{"formula": "SnSi9", "sg": "I-4", "case": "neutral Sn vacancy, 40-atom cell", "xc": "DFT (LDA)", "remark": "doubtful: the moment doesn't fit the electron count, so bands are partly filled on this k-mesh", "theoretical largest spacing between adjacent energy levels near the Fermi level [eV]": 0.220, "theoretical energy separation between the highest filled and lowest empty states [eV]": 0.000}
{"formula": "Na₃LiWO₅", "sg": "P1̄, no. 2", "case": "neutral W-on-Na antisite (site 2 of 3), 40-atom supercell", "xc": "DFT-PBEsol", "theoretical largest spacing between adjacent energy levels near the Fermi level [eV]": 1.833, "theoretical energy separation between the highest filled and lowest empty states [eV]": 0.045}
{"formula": "KVS2O8", "sg": "C2/m", "xc": "r²SCAN-L", "theoretical largest spacing between adjacent energy levels near the Fermi level [eV]": 1.432, "theoretical energy separation between the highest filled and lowest empty states [eV]": 0.320}
{"formula": "Zn8CS7", "sg": "P63mc", "case": "far pair", "xc": "DFT-HSE06", "theoretical largest spacing between adjacent energy levels near the Fermi level [eV]": 2.952, "theoretical energy separation between the highest filled and lowest empty states [eV]": 0.000}
{"formula": "BiSb₅SeTe₈", "sg": "P1, no. 1", "xc": "evGW@r²SCAN", "theoretical largest spacing between adjacent energy levels near the Fermi level [eV]": 0.488, "theoretical energy separation between the highest filled and lowest empty states [eV]": 0.488}
{"formula": "M'-type LuTaO₄", "xc": "WC", "theoretical largest spacing between adjacent energy levels near the Fermi level [eV]": 4.046, "theoretical energy separation between the highest filled and lowest empty states [eV]": 4.046}
{"formula": "GaS", "sg": "R-3m", "case": "B substituting for S, 1 in 14", "xc": "HSE06+D3(BJ)", "theoretical largest spacing between adjacent energy levels near the Fermi level [eV]": 1.674, "theoretical energy separation between the highest filled and lowest empty states [eV]": 0.000, "experiment": "GaS (3-layer polytype, R-3m): band gap 2.55 eV (film, room-temperature photoluminescence)"}
{"formula": "stannite Cu2ZnGeS4", "sg": "I-42m", "case": "V substituting for Ge, 1 in 4", "xc": "DFT-HSE06", "remark": "doubtful", "theoretical largest spacing between adjacent energy levels near the Fermi level [eV]": 0.933, "experiment": "undoped Cu2ZnGeS4 (stannite, I-42m): band gap 2.25 eV (300 K, direct)"}
{"formula": "BaSe3", "sg": "Cmcm", "case": "S substituting for Se (4-fold site), 4.17% S", "xc": "DFT-r2SCAN", "theoretical largest spacing between adjacent energy levels near the Fermi level [eV]": 0.479, "theoretical energy separation between the highest filled and lowest empty states [eV]": 0.479, "experiment": "undoped BaSe3 (P-421m): band gap 1.6 eV (powder, optical absorption edge)"}
{"formula": "LaHfNO2", "sg": "I212121", "case": "neutral N vacancy, 30-atom cell", "xc": "r²SCAN+D3(BJ)", "theoretical largest spacing between adjacent energy levels near the Fermi level [eV]": 1.272, "theoretical energy separation between the highest filled and lowest empty states [eV]": 0.080, "experiment": "undoped LaHfNO2 (Pnma): band gap 3.35 eV"}
{"formula": "Cs3MnI5", "sg": "I4/mcm", "case": "Na substituting for Cs (10-fold site), 1 in 12", "xc": "HISS", "theoretical largest spacing between adjacent energy levels near the Fermi level [eV]": 4.578, "theoretical energy separation between the highest filled and lowest empty states [eV]": 4.578, "total spin magnetic moment of the cell [Bohr magnetons]": 20, "maximum atom-resolved spin moment [Bohr magnetons]": 4.664}
{"formula": "CsYbCl3", "sg": "R-3m", "xc": "HISS+SOC", "theoretical largest spacing between adjacent energy levels near the Fermi level [eV]": 3.099, "theoretical energy separation between the highest filled and lowest empty states [eV]": 3.099}
{"formula": "monoclinic ZrO₂", "sg": "P2₁/c, no. 14", "case": "W incorporated on the Zr sublattice, 1/8 substitution", "xc": "DFT-HSE06", "theoretical largest spacing between adjacent energy levels near the Fermi level [eV]": 2.595, "theoretical energy separation between the highest filled and lowest empty states [eV]": 2.253, "total spin magnetic moment of the cell [Bohr magnetons]": 2, "experiment": "undoped ZrO2 (monoclinic, P21/c): band gap 5.83 eV (direct)"}
{"formula": "Sr₂CoTeO₆", "sg": "P2₁/c, no. 14", "case": "Fe incorporated on the Co sublattice, 1/4 substitution", "xc": "HISS", "remark": "doubtful", "theoretical largest spacing between adjacent energy levels near the Fermi level [eV]": 2.802}
{"formula": "Tl₂MnSnCl₆", "sg": "R3̄, no. 148", "case": "Cr incorporated on the Mn sublattice, 1/4 substitution", "xc": "DFT-PBEsol", "remark": "not the ground state", "theoretical largest spacing between adjacent energy levels near the Fermi level [eV]": 0.355, "theoretical energy separation between the highest filled and lowest empty states [eV]": 0.000}
{"formula": "cubic BaZrO₃", "xc": "DFT-HSE06", "theoretical largest spacing between adjacent energy levels near the Fermi level [eV]": 4.704, "theoretical energy separation between the highest filled and lowest empty states [eV]": 4.704, "experiment": "band gap 5.0 eV (perovskite, powder, optical spectroscopy)"}
{"formula": "Ca₂Ta₂O₇", "sg": "Fd3̄m, no. 227", "case": "Ni incorporated on the Ca sublattice, 1/8 substitution", "xc": "DFT-HSE06", "remark": "doubtful", "theoretical largest spacing between adjacent energy levels near the Fermi level [eV]": 3.801}
{"formula": "1T-TiS₂", "sg": "P3̄m1, no. 164", "case": "Ni incorporated on the Ti sublattice, 1/9 substitution", "xc": "DFT-HSE06", "theoretical largest spacing between adjacent energy levels near the Fermi level [eV]": 0.572, "theoretical energy separation between the highest filled and lowest empty states [eV]": 0.572, "experiment": "undoped TiS2 (1T, P-3m1): band gap 0.17 eV"}
{"formula": "BaPbHf₂O₆", "sg": "Amm2, no. 38", "case": "Ga incorporated on the Pb sublattice, 1/4 substitution", "xc": "DFT-HSE06", "theoretical largest spacing between adjacent energy levels near the Fermi level [eV]": 1.903, "theoretical energy separation between the highest filled and lowest empty states [eV]": 1.903, "total spin magnetic moment of the cell [Bohr magnetons]": 1, "maximum atom-resolved spin moment [Bohr magnetons]": 0.224}
{"formula": "Cd₇S₃SeTe₃", "sg": "Cm, no. 8", "case": "Sb incorporated on the Te sublattice (site 1 of 3), 1/9 substitution", "xc": "DFT-HSE06", "remark": "doubtful", "theoretical largest spacing between adjacent energy levels near the Fermi level [eV]": 0.275}
{"formula": "RbKAuSb", "sg": "P2₁/m, no. 11", "xc": "M11", "theoretical largest spacing between adjacent energy levels near the Fermi level [eV]": 5.749, "theoretical energy separation between the highest filled and lowest empty states [eV]": 5.749}
{"formula": "Zn3SSe2", "sg": "I-4m2", "xc": "WC", "theoretical largest spacing between adjacent energy levels near the Fermi level [eV]": 1.345, "theoretical energy separation between the highest filled and lowest empty states [eV]": 1.345}
{"formula": "Ba₂LaRuO₆", "sg": "R3̄, no. 148", "xc": "mTASK", "remark": "not the ground state", "theoretical largest spacing between adjacent energy levels near the Fermi level [eV]": 1.571, "theoretical energy separation between the highest filled and lowest empty states [eV]": 1.571}
{"formula": "NaZnSeH", "sg": "R-3m", "xc": "DFT-r2SCAN", "theoretical largest spacing between adjacent energy levels near the Fermi level [eV]": 2.749, "theoretical energy separation between the highest filled and lowest empty states [eV]": 2.749}
{"formula": "In5Al3P7As", "sg": "R3m", "xc": "r²SCAN-L", "theoretical largest spacing between adjacent energy levels near the Fermi level [eV]": 0.952, "theoretical energy separation between the highest filled and lowest empty states [eV]": 0.952}
{"formula": "ordered Mg₀.₂₅Cd₀.₂₅Zn₀.₅Te", "sg": "Pm, no. 6", "case": "As incorporated on the Te sublattice (next to 1 Cd, 2 Mg and 1 Zn), with 6.25% arsenic", "xc": "WC", "theoretical largest spacing between adjacent energy levels near the Fermi level [eV]": 1.071, "theoretical energy separation between the highest filled and lowest empty states [eV]": 0.000}
{"formula": "ZrS3", "case": "Cl substituting for S (3-fold site) in a sheet, 8.33% Cl", "xc": "DFT-HSE06", "remark": "doubtful: a missing or small moment may come from starting with too little spin, or none", "theoretical largest spacing between adjacent energy levels near the Fermi level [eV]": 0.693, "theoretical energy separation between the highest filled and lowest empty states [eV]": 0.000, "total spin magnetic moment of the cell [Bohr magnetons]": 0.000, "maximum atom-resolved spin moment [Bohr magnetons]": 0.000}
{"formula": "B5As3Sb2", "sg": "C2", "xc": "DFT-HSE06", "theoretical largest spacing between adjacent energy levels near the Fermi level [eV]": 1.598, "theoretical energy separation between the highest filled and lowest empty states [eV]": 1.598}
{"formula": "anti-bixbyite Mg₃N₂", "case": "Se incorporated on the N sublattice (site 1 of 2), 1/16 substitution", "xc": "DFT-r2SCAN", "theoretical largest spacing between adjacent energy levels near the Fermi level [eV]": 2.030, "theoretical energy separation between the highest filled and lowest empty states [eV]": 0.000, "experiment": "undoped Mg3N2 (anti-bixbyite, Ia-3): band gap 2.8 eV"}
{"formula": "CoSb2-type IrN₂", "case": "P incorporated on the N sublattice (site 1 of 2), 1/32 substitution", "xc": "r²SCAN-L", "theoretical largest spacing between adjacent energy levels near the Fermi level [eV]": 0.281, "theoretical energy separation between the highest filled and lowest empty states [eV]": 0.281}
{"formula": "In₂GaP₃", "sg": "Cm, no. 8", "case": "Si incorporated on the P sublattice (site 1 of 6), with 16.7% silicon", "xc": "DFT (LDA)", "theoretical largest spacing between adjacent energy levels near the Fermi level [eV]": 0.326, "theoretical energy separation between the highest filled and lowest empty states [eV]": 0.000}
{"formula": "CaSnO3", "sg": "Pnma", "xc": "DD-r²SCANH", "theoretical largest spacing between adjacent energy levels near the Fermi level [eV]": 5.447, "theoretical energy separation between the highest filled and lowest empty states [eV]": 5.447, "experiment": "band gap 4.6 eV (powder, diffuse reflectance)"}